Simulation summary

Formula; Space group; experiment; Functional; ΔE_f [eV atom⁻¹]
SrSnS₂; Cc; -; rev-vdW-DF2; -1.42
NaGaH₄ (sodium gallium hydride); Cmcm; -; r2SCAN; -0.16
RbPt₄P; P4/mmm; -; r2SCAN; -0.21
Si (silicon); P4₂/ncm; -; r2SCAN; 0.06
Zr₃Ir₃PbBi₂; Imm2; -; r2SCAN; -0.70
LuCoSn; Pnma; -; r2SCAN; -0.45
Mn₄F₁₁; P1̄; -; r2SCAN+U; -2.79
WSbO₅F; Imma; -; r2SCAN; -1.89
LiLu₂NbO₆; R3; -; r2SCANh; -3.30
RuOI₂; Immm; -; r2SCAN+rVV10; -0.48
KLuPtHfO₆; R3; -; r2SCAN+rVV10; -2.54
K₆Si₂OS₆; P2₁/c; -; r2SCAN+rVV10; -1.56
V3NiSb4; Cmcm; -; r2SCAN; -0.23
Cs₂NaFe₃O₆; C2; -; r2SCAN; -1.75
ScRu3Sn2; P-3m1; -; r2SCAN; -0.47
Hg₂MnI₆; P4₂/nmc; -; r2SCAN+U+rVV10; -0.48
LuNiBi; P6₃mc; -; r2SCAN; -0.57
CaBi₃; P6₃/mmc; -; r2SCAN; -0.36
α2-trititanium aluminide; -; formation enthalpy = -96 kJ/mol; r2SCAN; -0.30
Ni₆PtSb; P6̄m2; -; r2SCAN; -0.06
Ca₃BeSiN₄; C2; -; r2SCAN; -1.27
FeSi₄P₄; P1; -; PBE; -0.30
LiV₂I₆; Fdd2; -; r2SCAN+rVV10; -0.90
TlSbF₆ (thallium hexafluoroantimonate); R3̄; -; PBE; -2.26